Simulation summary

crystal & symmetry & system & theory & remark & highest phonon wavenumber at q = 0 (without LO–TO splitting) [1/cm] & experiment \\
\hline
wurtzite ZnTe & No. 186 & (11$\bar{2}$0) biaxial strain, ε$_∥$ = +3%, ε$_⊥$ = 0 & GGA-PBEsol & without LO-TO splitting & 168 & unstrained ZnTe (F-43m): highest zone-centre phonon = 176.8 cm⁻¹ (inelastic neutron scattering at room temperature) \\
AlWS$_4$ & No. 65 & - & optPBE-vdW & without LO-TO splitting & 423 & - \\
Ga$_5$P$_2$As$_3$ & No. 8 & under 6 GPa & r²SCAN & without LO-TO splitting & 398 & - \\
NiCrF$_6$ & No. 148 & - & r²SCAN & without LO-TO splitting & 579 & - \\